First-principles data

Within DFT (r2SCAN), CsMnF6 (space group #166) (cell parameters taken from CsReF6) (remark: doubtful: the average over energy may be far from the value at the Fermi level itself, and can even change the other way) is found to have a D(E) averaged from about 0.2 eV below to about 0.2 eV above E_F of 0.787 states/eV per atom. PtAlNi (space group #156) was studied in AM05, where its D(E) averaged from about 0.2 eV below to about 0.2 eV above E_F equals 0.770 states/eV per atom. Ca3V2O8 (calcium orthovanadate) (space group #12) was studied in evGW@r2SCAN, where its calculated VBM–CBM gap equals 7.01 eV. As measured, Ca3V2O8 (R3c) has an optical gap of 3.5 eV (fundamental absorption boundary, optical absorption). YPtPO (space group P4/nmm) was studied in mBEEF, where its D(E) averaged from about 0.2 eV below to about 0.2 eV above E_F equals 0.349 states/eV per atom. NaLaNiCuAs2 (space group P-6m2) was studied in DFT-PBEsol, where its cell volume per atom equals 19.8 Å³/atom. MnRh3Ga2 (space group #164) (two-up, two-down spin sequence) was studied in DFT (r2SCAN) (remark: doubtful), where its ΔE vs. the calculation with initially parallel spins equals 34.33 meV per Mn atom. Within r2SCAN-L, MgLa2TaO6 (space group R-3) (-3% biaxial strain in the (11-20) plane) is found to have a D(E) averaged from about 0.2 eV below to about 0.2 eV above E_F of 0.381 states/eV per atom. MgAuSb (space group #194) was studied in DFT (r2SCAN), where its calculated VBM–CBM gap equals 0.00 eV. Within DFT (r2SCAN), TlInF6 (space group #148) (cell parameters taken from TlGaF6) (remark: doubtful) is found to have a m_h* (harmonic average over directions) of 1.917 m0. Within rSCAN, a two-dimensional (2D) nanosheet of Sn2SSe3 (remark: doubtful) is found to have an electron affinity χ of 5.40 eV. Within GFN1-xTB (tight binding), B8P6SbAs (space group #38) (-1.2% uniaxial strain parallel to [001]) is found to have a m_e* of 0.49 m0. AgCd2InS4 (space group #121) was studied in DFT (r2SCAN), where its Debye characteristic temperature from elastic data equals 209.7 K. gamma-silicon nitride (+3% isotropic strain within the (111) plane) was studied in DD-RSH-CAM, where its calculated min. direct gap equals 4.582 eV and its median photon energy hν for optical transitions equals 11.89 eV. Measurements on unstrained Si3N4 (cubic spinel, Fd-3m) find a band gap of 4.8 eV (powder, soft X-ray absorption and emission spectroscopy). Mo2RuCo (space group P4/mmm) was studied in DFT (r2SCAN), where its bulk modulus B equals 286 GPa. IrAlO4 (space group #109) (at 10 GPa) was studied in DFT-PBEsol, where its index of refraction n for 589 nm light equals 2.256. Within mBJ, scheelite zirconium germanate (+4.5% [100]/[001] shear strain) (remark: doubtful) is found to have a m_e* of 1.56 m0. Within MACE-MPA-0 (machine-learned potential), TiAg2Al (space group #123) is found to have a bulk modulus B of 105 GPa. Within DFT (LDA), ZnCd3Te4 (space group Pm-3m) is found to have a D(E) averaged from about 0.2 eV below to about 0.2 eV above E_F of 0.551 states/eV per atom. Within DFT-PBEsol, Cu2MgCl4 (space group Ama2) is found to have a volumetric mass density of 3.214 g/cm3, an average distance from each atom to its closest neighbor of 2.278 angstrom, an a of 7.675 angstrom, a unit-cell edge length b of 7.496 angstrom and a unit-cell edge length c of 10.53 angstrom. vysotskite (palladium(II) sulfide) (space group #84) (-1.2% uniaxial strain parallel to [100]) was studied in hybrid DFT (HSE06), where its calculated min. direct gap equals 1.086 eV, its ΔE vs. the undeformed cell equals 0.951 meV atom⁻¹ and its uniaxial stress (tension positive) equals -1.412 GPa. Experiment gives PdS (P42/m) a band gap of 1.6 eV (approximate, n-type). Within DFT (r2SCAN), MgHgGe2P4 (space group I-4) (+2.4% uniaxial strain along [001]) is found to have a threshold energy for strong absorption (10 per micrometer) of 2.077 eV, a reflectance at 589 nm of 41.12 %, an index of refraction n for 589 nm light of 4.508, a k (589 nm) of 0.536, an index of refraction n for 193 nm light of 1.589 and a k (193 nm) of 2.326. Within DFT-PBEsol, TaAu5 (space group #189) is found to have an enthalpy of formation of -0.06 eV atom⁻¹. Within DFT (LDA), MgZn3S3Te (space group #156) (remark: doubtful: it includes the strain energy of another functional's geometry) is found to have an enthalpy of formation of -0.83 eV atom⁻¹. Within EAM (force field), Ti3Co2Cu2 (space group I4/mmm) (at 6 GPa) is found to have a cell volume per atom of 13.4 Å³/atom. LaIrCoO6 (space group P312) (at 8 GPa) was studied in DFT-PBEsol, where its spin polarisation near the Fermi level equals 6.77 % and its highest spin moment of any atom equals 0.697 μB. Within DFT-PBEsol, hexagonal cadmium selenide is found to have a m_h* (harmonic average over directions) of 0.175 m0. Measurements on it find a hole mass of 0.6 m_e (density-of-states). URe2 (space group #63) (+3% isotropic strain within the (001) plane) was studied in DFT (r2SCAN), where its maximum distance from U to its first-shell neighbors equals 2.634 angstrom and its ε_zz (z normal to the (001) plane) equals -3.391 %. Ti2SnSi3C6 (space group #1) was studied in DFT (r2SCAN), where its volumetric mass density equals 4.157 g/cm3, its average distance from each atom to its closest neighbor equals 1.765 angstrom, its a equals 5.464 angstrom, its unit-cell edge length b equals 5.760 angstrom, its unit-cell edge length c equals 5.771 angstrom and its ⟨d⟩ from the Ti site to its 3 NNs equals 2.085 angstrom. Mg2YSbO6 (space group R3) was studied in SevenNet-l3i5 (machine-learned potential), where its bulk modulus B equals 137 GPa. Within DFT (r2SCAN), BeTl2SnTe4 (space group #42) (remark: doubtful: the gap is so narrow that the bands may be crossed or inverted) is found to have a calculated VBM–CBM gap of 0.10 eV. Within HSE06+D3, n-butane (C4H10) (-2.4% isotropic strain within the (001) plane) is found to have a calculated VBM–CBM gap of 8.51 eV. Ag2HgSiSeTe3 (space group #8) was studied in DFT-PBEsol, where its bulk modulus B equals 42 GPa.